fcc Ni, (111) surface plane, 4.0 Å film; PBEsol; workfunction 5.20 eV; vs observed: work function 5.36 eV (single crystal, (111) face, clean surface)
LiTiO2, thin (001)-oriented layer, about 8 Å thick, with In for the outermost Ti; PBEsol; workfunction 3.67 eV
WGeSi, (010) film, about 8 Å thick ({001} on the underlying tetragonal axes), with C for the outermost Ge; PBE; workfunction 4.71 eV
HfNi3 (space group P6_3/mmc, hexagonal), (0001) surface plane, 8.6 Å film; RPBE; workfunction 4.22 eV
IrRh2Sn (space group I4/mmm), (100) surface, 4.0 Å film; PBE; workfunction 4.38 eV
MnSi2 (space group I4/mcm), (101) surface, 9.0 Å film; r2SCAN (remark: doubtful); workfunction 4.69 eV
TaTiSi2, thin (100)-oriented layer, about 10 Å thick (on the ordered crystal's own axes), with Nb for the outermost Ti; PBE+rVV10L; workfunction 4.17 eV
AgCuAl2, (110) film, about 8 Å thick, with Ni for the outermost Ag; LDA; workfunction 3.94 eV
C54 TiGe2 (space group Fddd), (100) surface, 4.9 Å film; r2SCAN; workfunction 4.69 eV
1T-TaS2 (space group P-3m1, trigonal), two-dimensional (2D) nanosheet, 4 layers; rev-vdW-DF2; workfunction 5.31 eV; vs observed: TaS2 (P-3m1): work function 5.2 eV
Sr2AuC (space group Cmcm, orthorhombic), (001) surface plane, 7.5 Å film; PBEsol; workfunction 2.95 eV
Ti3AgS3 (space group P6_3/mmc, hexagonal), (0001) surface plane, 6.7 Å film; PBEsol; workfunction 3.66 eV
CrB-type SrSi, (001) surface plane, 10.1 Å film; r2SCAN+rVV10; workfunction 3.00 eV
VFeCoSi (space group F-43m, cubic), (110) surface plane, 6.0 Å film; PBE; workfunction 4.60 eV
Ni2GeSi (space group Pmc2_1, orthorhombic), (010) surface plane, 17.0 Å film; LDA; workfunction 4.45 eV
Ta2MoSi6 (space group C222), (001) surface, 13.1 Å film; r2SCAN+rVV10; workfunction 3.97 eV
C49 TiSi2 (space group Cmcm), (001) surface, 8.8 Å film; r2SCAN; workfunction 4.59 eV; vs observed: TiSi2 (Fddd): work function 3.95 eV
W3Mo2, (100) film, about 13 Å thick ({211} on the underlying cubic axes), with Nb for the outermost W; PBE; workfunction 3.64 eV
Cu (space group Fm-3m), (110) surface, 6.3 Å film; PBE; workfunction 4.35 eV; vs observed: work function 4.48 eV (single crystal, (110) face, photoelectric yield)
Pt2Sn3 (space group P6_3/mmc, hexagonal), (0001) surface plane, 6.5 Å film; PW91; workfunction 3.88 eV
ZrPtSi2 (space group Pmc21), (010) surface, 20.8 Å film; PBEsol; workfunction 3.09 eV
MoReSe4 (space group Cm, monoclinic), two-dimensional (2D) nanosheet, 2 layers; PBE+D3(BJ); workfunction 4.18 eV
HfSn2, thin (0001)-oriented layer, about 13 Å thick, with Pb for the outermost Sn; vdW-DF-C09; workfunction 3.86 eV
Zr2CN (space group P4/mmm, tetragonal), (110) surface plane, 9.2 Å film; LDA; workfunction 3.32 eV
NbSe2 (space group P6_3/mmc, hexagonal), two-dimensional (2D) nanosheet, 3 layers; r2SCAN; workfunction 5.73 eV; vs observed: NbSe2 (P63/mmc): work function 5.9 eV
Si2CGe (space group P-4m2, tetragonal), (100) surface plane, 8.7 Å film; r2SCAN; workfunction 4.51 eV
GaVC2 (space group P3m1, trigonal), (11-20) surface plane, 6.7 Å film; PBEsol; workfunction 4.17 eV
Hf4NbC3N2 (space group Imm2, orthorhombic), (010) surface plane, 9.0 Å film; PBEsol; workfunction 3.10 eV
MnP (space group Pnma), (100) surface, 7.8 Å film; LDA (remark: doubtful); workfunction 5.16 eV
HfZrSe2Te2 (space group Pm, monoclinic), two-dimensional (2D) nanosheet, 1 layer; PBE+D3(BJ); workfunction 4.76 eV
Ta2TiGe2Si4 (space group C222, orthorhombic), (001) surface plane, 6.7 Å film; PBE; workfunction 4.24 eV
MoGeC2 (space group P3m1, trigonal), (11-20) surface plane, 8.0 Å film; PBEsol; workfunction 4.56 eV